First-principles data

| Crystal | Symmetry | System | Method | Remark | Result | measured |
|---|---|---|---|---|---|---|
| tetragonal MgFeIr | P4/nmm | - | DFT (r2SCAN) | - | shear modulus μ 65 GPa; Young modulus 159 GPa | - |
| monoclinic MoAs23Te12Se24 | Pm | - | vdW-DF-cx | - | ρ 5.89 g/cm³; decomposition energy (negative if stable) 35 meV atom⁻¹; electronic density of states at the Fermi level N(EF) 0.02 per eV per atom | - |
| 2H-LiNbS2 | P6_3/mmc | - | r²SCAN+rVV10 | - | E_form -1.52 eV per atom | - |
| orthorhombic Ag2ZnSnTe2S2 | Fmm2 | neutral silver vacancy (V_Ag) | r²SCAN+rVV10 | - | change in net magnetic moment per vacancy 0.00 μ_B | - |
| trigonal La3DyNi4 | P3m1 | - | DFT (r2SCAN) | 4f moments left out | max. atomic moment 0.16 μ_B; Js 0.00 T; unsigned degree of spin polarisation at EF 1 %; ferromagnetic stabilization energy relative to the lowest competing magnetic order 8 meV per magnetic atom | - |
| tetragonal HfZrSi | P4/mbm | - | DFT (r2SCAN) | - | magnetization M 0.00 μ_B/atom | - |
| orthorhombic Ti5AlSb3 | Cmcm | - | DFT (r2SCAN) | - | shear modulus μ 64 GPa; Young modulus 161 GPa | - |
| Mg2GeO4 | Fd-3m | - | DFT (r2SCAN) | - | volume 10.0 Å³ per atom | volume = 10.01 Å³/atom (diffraction) |
| monoclinic (CO2)(TeF6)2 | C2/m | (021)-oriented surface | r²SCAN+rVV10 | - | surface energy 0.10 J m-2 | - |
| cubic Laves phase ScCo2 | - | - | DFT (r2SCAN) | - | E_form -0.28 eV per atom | formation enthalpy = -97.49 kJ/mol (powder, direct synthesis calorimetry) |
| orthorhombic RuTeSe | Pbca | - | DFT (r2SCAN) | - | calculated band-gap energy 0.88 eV | - |
| hexagonal hafnium nitride | P6_3/mmc | - | r²SCAN+rVV10 | - | volume 11.5 Å³ per atom | HfN (Fm-3m): volume = 11.53 Å³/atom (diffraction) |
| trigonal K3Sc3Te2Se4 | P-3m1 | - | DFT (r2SCAN) | - | electronic contribution to the dielectric constant from r2SCAN 6.48 | - |
| Cd5(SH)S4Cl | Pmn21 | (100) surface | r²SCAN+rVV10 | - | ionisation potential from a semi-local functional 6.34 eV; electron affinity at the semilocal level 4.53 eV | - |
| monoclinic YBi2ScO8 | P2/c | - | hybrid DFT (HSE06) | - | calculated band-gap energy 2.56 eV | - |
| SiP2O7NH3 | P3 | - | hybrid DFT (HSE06) | - | calculated Eg (direct) 7.91 eV | - |